Calculated properties

SevenNet-l3i5 (machine-learned potential) run on Sc6Se3Te2O (space group C2/m) finished: cell volume per atom = 20.3 Å^3/atom
MS0 run on BaSi2 (barium disilicide) (space group P6/mmm) finished: cell volume per atom = 24.7 Å^3/atom [measured: volume 26.87 Å³/atom (diffraction)]
r2SCAN-L run on MgCdSnS3 (space group P3m1), -0.5% biaxial strain in the (11-20) plane finished: cell volume per atom = 20.7 Å^3/atom
PET-OMAD-S (machine-learned potential) run on LuCuGa (space group P6_3/mmc) finished: cell volume per atom = 17.5 Å^3/atom
DFT-r2SCAN run on 211 MAX phase vanadium aluminum carbide, -1% biaxial strain in the (11-20) plane finished: cell volume per atom = 11.7 Å^3/atom
HSE12+SOC run on CaRuSi2 (space group P4/mmm) finished: cell volume per atom = 16.0 Å^3/atom
PET-OMat-S+D3(BJ) (machine-learned potential) run on KNa2TlBrCl3 (space group Pm) finished: cell volume per atom = 27.5 Å^3/atom
DFT (LDA) run on Cs2YbCl4 (space group I4/mmm) finished: cell volume per atom = 31.7 Å^3/atom
PET-MAD-S 1.6 (machine-learned potential) run on In5As4Sb (space group I-4m2) finished: cell volume per atom = 29.6 Å^3/atom
vdW-DF3-opt2 run on Mg2Hg2Se3Te (space group R3m), +2% biaxial strain in the (11-20) plane finished: cell volume per atom = 30.4 Å^3/atom
PET-OMat-S (machine-learned potential) run on BaCa3Pd (space group I4mm) finished: cell volume per atom = 40.1 Å^3/atom
DFT-PBEsol run on LaRu2Si2N (space group I4/mmm) finished: cell volume per atom = 15.8 Å^3/atom
DFT-HSE06 run on LiMn2IO6 (space group R3) finished: cell volume per atom = 11.7 Å^3/atom
DFT-PBEsol run on ordered Sn1.5Si1.5N4 (space group R-3m) finished: cell volume per atom = 10.6 Å^3/atom
DFT-PBEsol run on CaZn2GaAl (space group C2) finished: cell volume per atom = 18.5 Å^3/atom
r2SCAN+SOC run on PbSe2 (lead diselenide) (space group P4_2/mnm) finished: cell volume per atom = 31.0 Å^3/atom
DFT (LDA) run on SnBrI3 (space group P2_1), at 3 GPa finished: cell volume per atom = 33.7 Å^3/atom
DFT-PBEsol run on ScGaSb2S6 (space group Pm) finished: cell volume per atom = 23.8 Å^3/atom
DFT-r2SCAN run on LiGaSn2O6 (space group R3) finished: cell volume per atom = 10.9 Å^3/atom
DFT-HSE06 run on LaTiO (space group P4/nmm) finished: cell volume per atom = 17.9 Å^3/atom
DFT-PBEsol run on LiMgGaO3 (space group Imm2) finished: cell volume per atom = 8.9 Å^3/atom
DFT-HSE06 run on CoRh2Pt (space group I-4m2) (remark: doubtful) finished: cell volume per atom = 13.9 Å^3/atom
vdW-DF3-opt2 run on CaSn2S3 (space group I4/mmm) finished: cell volume per atom = 23.9 Å^3/atom
r2SCAN+rVV10 run on ScSO (space group Cmce) finished: cell volume per atom = 13.9 Å^3/atom
DFT-r2SCAN run on Rb2WOCl5 (space group I4mm) finished: cell volume per atom = 27.1 Å^3/atom
PET-OMAD-S (machine-learned potential) run on Ti3Ta6MoW2 (space group Immm) finished: cell volume per atom = 16.8 Å^3/atom
r2SCAN+D3(BJ) run on TiPt2Se6 (space group P-3m1), at 2 GPa finished: cell volume per atom = 20.5 Å^3/atom
DFT-HSE06 run on Al2GeS (space group I-42d), -0.5% biaxial strain in the (110) plane finished: cell volume per atom = 21.8 Å^3/atom
DFT-r2SCAN run on Ba3Sr3As4P2 (space group P-62m) finished: cell volume per atom = 32.8 Å^3/atom
r2SCAN+SOC run on Ca4LaY3Zn4 (space group Cm) finished: cell volume per atom = 28.8 Å^3/atom
DFT-HSE06 run on Cr8MgGa (space group P-1) finished: cell volume per atom = 11.9 Å^3/atom
DFT-PBEsol run on Ag8CuNi (space group Cmmm), +3% biaxial strain in the (001) plane finished: cell volume per atom = 15.7 Å^3/atom